Compound; Symmetry; System; observed; Method; Remark; Highest-frequency Γ mode without LO–TO splitting [cm-1]
CaF2-type Al₂Pt; -; +4.5% biaxial strain in the (110) plane, other dimensions held; -; PBEsol; without LO-TO splitting; 254
tetragonal CoCu₂Ti; P4mm; -; -; EAM (force field); "doubtful: it relaxed to a cell whose proportions differ from the given one's by over 8%; without LO-TO splitting"; 261
Bi-I; -; at 4 GPa; Bi (A7, R-3m) at ambient pressure: highest zone-centre phonon = 2.9 THz, or 96.7 cm⁻¹ (A1g mode, pump-probe coherent phonon); PBEsol; without LO-TO splitting; 94
wurtzite SZn; P6₃mc; +1% uniaxial strain along [0001]; unstrained SZn (F-43m): highest zone-centre phonon = 277 cm⁻¹ (Raman scattering at room temperature); PET-OMat-S (machine-learned potential); without LO-TO splitting; 316
TiMo3; P4/mmm; -; -; EAM (force field); without LO-TO splitting; 266
tetragonal C₂HfNb; P4/mmm; -; -; r2SCAN; without LO-TO splitting; 618
tetragonal Hf₂MoN₄Nb; I-4m2; -; -; PBEsol; without LO-TO splitting; 579
YGaN2; P-4m2; -; -; LAK; without LO-TO splitting; 608
tetragonal AlAsIn₂P₂; I-4m2; -; -; PBEsol; without LO-TO splitting; 395
SrZn2As2; P-3m1; -; -; PET-OMAD-S (machine-learned potential); without LO-TO splitting; 196
cubic HfPtSi; F-43m; -; -; LDA; without LO-TO splitting; 268
hexagonal CNb; P-6m2; on the lattice of NbN; unstrained CNb (Fm-3m): zone-centre TO phonon = 17 THz, or 567 cm⁻¹ (zone-centre optical mode, TO and LO not distinguished); PBEsol; without LO-TO splitting; 589
1T-S₂Sn; -; -; highest zone-centre phonon = 339 cm⁻¹ (single crystal, room-temperature far-infrared reflectivity); LDA; without LO-TO splitting; 337
cubic ILi; -; +0.75% biaxial strain in the (001) plane; ILi (Fm-3m): highest zone-centre phonon = 144 cm⁻¹ (film, far-infrared transmission); PBEsol; without LO-TO splitting; 172
AlAs; -; -1.6% uniaxial strain along [001]; unstrained AlAs (zinc blende, F-43m): highest zone-centre phonon = 363 cm⁻¹ (Raman); PBEsol; without LO-TO splitting; 356
chalcopyrite CuInS₂; -; -; highest zone-centre phonon = 328 cm⁻¹ (infrared spectroscopy); PET-OMAD-S (machine-learned potential); without LO-TO splitting; 313